PW91 run on hexagonal SiC [P6_3/mmc, no. 194] finished: volume = 8.7 Å³/atom; vs experiment: SiC (R3m): volume = 10.35 Å³/atom (diffraction)